Simulation summary

HfO<sub>4</sub>Si (P2, no. 3), [001]–[010] shear strain: +1.5% | RPBE (remark: doubtful) | electron effective mass 1.89 m_e
Ba<sub>2</sub>NbO<sub>6</sub>Zr (P4/mmm, no. 123), [110]–[001] shear strain: +2.25% | DFT-PBE | mean distance to the nearest neighbour 2.243 Å | shortest distance from O to its first shell of neighbours 2.044 Å | longest distance from O to its first shell of neighbours 2.146 Å
SnAg2Ga (Fm-3m), at 12 GPa | DFT-PBE | lattice constant a 6.606 Å | density 9.312 g/cm³ | mean distance to the nearest neighbour 2.860 Å | mean distance from the Ga site to its 8 nearest neighbours 2.860 Å
HgCd2S2Se (P3m1), -2.4% biaxial strain in the (0001) plane | Stillinger-Weber (force field) | volume 25.0 Å³/atom
wurtzite InN (P6<sub>3</sub>mc, no. 186), +0.75% equibiaxial strain in (0001) | LAK | volume 16.4 Å³/atom [experimental value: unstrained InN (P63mc): volume = 15.39 Å³/atom (diffraction)]
Al<sub>3</sub>AsSb<sub>2</sub> (P3m1, no. 156) | PET-OMAD-S (machine-learned potential) | volume 27.0 Å³/atom
AgAsHgO3 (Cc) | DFT-PBEsol | volume 14.7 Å³/atom
MgSe<sub>2</sub>Zn (P3m1, no. 156), -0.8% equibiaxial strain in (0001) | vdW-DF-cx (remark: without LO-TO splitting) | highest zone-center phonon 299 cm-1
Ga<sub>2</sub>Mn<sub>3</sub>N<sub>2</sub>V<sub>3</sub> (P-4m2, no. 115), -1.5% biaxial strain in (110), no Poisson relaxation | MACE-MPA-0 (machine-learned potential) | energy relative to the unstrained cell 5.782 meV/atom | mean in-plane stress, positive in tension -5.280 GPa
BaCaHf<sub>2</sub>O<sub>6</sub> (Amm2, no. 38) | DFT-PBEsol | formation energy -3.44 eV/atom
PdRuSi<sub>4</sub> (R-3m, no. 166) | DFT-PBE | formation energy -0.22 eV/atom
O<sub>5</sub>TaV (Cmcm, no. 63), under 4 GPa pressure | PBE0 | calculated band gap 3.29 eV